Compound	Symmetry	System	experiment	Theory	Result
Ce2SrPbO6 (cerium strontium lead oxide)	R3	(11-20) in-plane biaxial strain of -3%, no out-of-plane cell relaxation	-	MACE-MPA-0 (machine-learned potential)	E(ε) − E(0) 20.44 meV atom⁻¹; average in-plane normal stress (+ tensile, − compressive) -7.048 GPa
WTiO4 (tungsten titanium oxide)	Cmmm	under uniaxial strain of +2.4% in the [100] direction	-	LDA	electronic density of states near the Fermi level (within about 0.2 eV) 0.571 states/eV per atom; E(ε) − E(0) 10.08 meV atom⁻¹; σ (uniaxial, tension positive) 12.66 GPa
BiO2SbSe2	Cmmm	-	-	RPBE	electronic density of states near the Fermi level (within about 0.2 eV) 0.483 states/eV per atom
ordered CsAl0.5Ga0.5S2	C2	(001) in-plane biaxial strain of +2.4%, no out-of-plane cell relaxation	-	MS2	electron effective mass m* 0.42 m_0
Mo-Cr compound Mo6Cr7	R-3m	-	-	GGA-PBE	calculated E_gap 0.00 eV
ScFeTa2O8 (scandium iron tantalum oxide)	Imm2	-	-	SevenNet-0 (machine-learned potential)	bulk modulus 186 GPa
KCu4Se3 (potassium copper selenide)	P4/mmm	under uniaxial strain of +1.2% in the [100] direction	-	optB86b-vdW	electronic density of states near the Fermi level (within about 0.2 eV) 0.418 states/eV per atom
delta-niobium nitride	-	in the unit cell of ZrN	unstrained NbN (Fm-3m): C44 = 117 GPa (295 K, neutron scattering), Poisson's ratio = 0.26 (sound velocity), Debye temperature = 363 K (calorimetric, heat capacity); unstrained NbN (hexagonal epsilon-NbN, P63/mmc): longitudinal speed of sound = 8.77 km/s (ceramic, 300 K, ultrasonic interferometry), transverse speed of sound = 4.91 km/s (ceramic, 300 K, ultrasonic interferometry)	GGA-PBE	C44 64.89 GPa; ν_VRH 0.292; longitudinal wave velocity of the polycrystalline aggregate 6.297 km/s; polycrystalline transverse sound velocity 3.412 km/s; Debye temperature (elastic) 491.6 K
ordered HfS1.5Se0.5	P3m1	-	-	MACE-MPA-0+D3(BJ) (machine-learned potential)	average volume per atom 22.2 A^3/atom
rocksalt hafnium nitride	-	-	C44 = 150 GPa (rock salt), Poisson's ratio = 0.25 (cubic), Debye temperature = 421 K (B1, calorimetric, computed per mole of metal atoms only, low-temperature specific heat)	GGA-PBEsol	C44 126.7 GPa; ν_VRH 0.255; longitudinal wave velocity of the polycrystalline aggregate 6.054 km/s; polycrystalline transverse sound velocity 3.471 km/s; Debye temperature (elastic) 509.5 K
Ba2HgIn2O6	R-3m	-	-	PBE+D3	average volume per atom 20.0 A^3/atom
Co-Zn compound CoZn	P-6m2	ε_biax = +1.5% in the (0001) plane	-	WC	magnetic moment 0.62 μB per atom